paraelectric hexagonal YMnO3 in P63/mmc / DFT-LDA / a 3.514 angstrom / c lattice constant 11.07 angstrom / volumetric mass density 5.381 g/cm^3 / average distance from each atom to its closest neighbor 1.953 angstrom / average distance from Mn to its 5 nearest neighbors 1.951 angstrom [expt.: YMnO3 (hexagonal, P63cm): density = 5.14 g/cm³ (single crystal)]
SnS2, sheet, two layers, turned 180°, S over S / PBE+D3(BJ) / a 3.659 angstrom / average distance from each atom to its closest neighbor 2.582 angstrom / thickness excluding van der Waals radii 9.584 angstrom / centre-to-centre interlayer spacing 6.613 angstrom
Sb2SeTe2, sheet, bilayer, one layer rotated by 180°, Te directly above Se / PBE+D3(BJ) / a 4.155 angstrom / average distance from each atom to its closest neighbor 2.947 angstrom / thickness excluding van der Waals radii 18.19 angstrom / centre-to-centre interlayer spacing 10.90 angstrom
PbBr2, sheet, two layers, parallel, Br over Br / rev-vdW-DF2 / a 4.382 angstrom / average distance from each atom to its closest neighbor 3.056 angstrom / thickness excluding van der Waals radii 10.65 angstrom / centre-to-centre interlayer spacing 7.221 angstrom
hexagonal FeNiGe / GGA-PBE / a 4.081 angstrom / c lattice constant 5.103 angstrom / volumetric mass density 8.444 g/cm^3 / average distance from each atom to its closest neighbor 2.421 angstrom / average distance from Fe to its 14 nearest neighbors 2.661 angstrom [expt.: a = 4.016, c = 5.082 Å (MnGeNi type, hexagonal)]
cobalt ditelluride (CoTe2), sheet, bilayer, 0° twist, Te over deeper-lying Te / rev-vdW-DF2 / a 3.701 angstrom / average distance from each atom to its closest neighbor 2.535 angstrom / thickness excluding van der Waals radii 8.358 angstrom / centre-to-centre interlayer spacing 5.584 angstrom
Mg4SSeTe2 in P4mm, no. 99 / GGA-PBE / a 4.042 angstrom / c lattice constant 11.40 angstrom / volumetric mass density 4.133 g/cm^3 / average distance from each atom to its closest neighbor 2.663 angstrom / average distance between each Mg atom and its closest neighbour 2.603 angstrom
Li2BaSi in Pmmn / GGA-PBE / a 4.655 angstrom / b lattice parameter 6.688 angstrom / c lattice constant 6.371 angstrom / volumetric mass density 3.002 g/cm^3 / average distance from each atom to its closest neighbor 2.862 angstrom / average distance from Ba to its 12 nearest neighbors 3.555 angstrom [expt.: a = 4.682, b = 6.74 Å (single crystal, X-ray diffraction, on the paper's own axes), density = 2.95 g/cm³ (experimental)]